DFT results

We ran r2SCAN+rVV10 on Bi2S3 (space group R-3m, No. 166) and found that its formation energy is -0.42 eV per atom. Experiment gives Bi2S3 (Pnma) a formation enthalpy of -143.1 kJ/mol (298 K, tabulated standard enthalpy of formation).

When SrZn(CO3)2 (space group R-3, No. 148) is calculated with r2SCAN, the formation energy is -2.00 eV per atom.

We ran r2SCAN+rVV10 on SnSbSe2Cl (space group Pnma, No. 62) and found that its formation energy is -0.57 eV per atom.

We ran HSEsol on Pb3SnTe4 (space group P4/mmm, No. 123) and found that its formation energy is -0.40 eV per atom.

When Ni2Ru (space group C2/m) is calculated with r2SCAN, the formation energy is 0.11 eV per atom.

When Sr4Ti5Si4O22 (space group C2/m, No. 12) is calculated with r2SCAN+U, the formation energy is -3.35 eV per atom.

When Sc7Ni2Te2 (space group Imm2) is calculated with r2SCAN, the formation energy is -0.69 eV per atom.

When HgB2C8N8 (space group P-3m1, No. 164) is calculated with HSE06+D3, the formation energy is 0.40 eV per atom.

We ran r2SCAN on CaBe2Ge2-type CeNi2As2 and found that its formation energy is -0.90 eV per atom.

We ran r2SCAN on Bi3Sb (space group R3m) and found that its formation energy is 0.00 eV per atom.

We ran r2SCAN on Ba2SrMoO6 (space group P2_1/c, No. 14) and found that its formation energy is -2.88 eV per atom.

We ran HSE06 on perovskite LuGaO3 (space group Pnma, No. 62) and found that its formation energy is -2.80 eV per atom.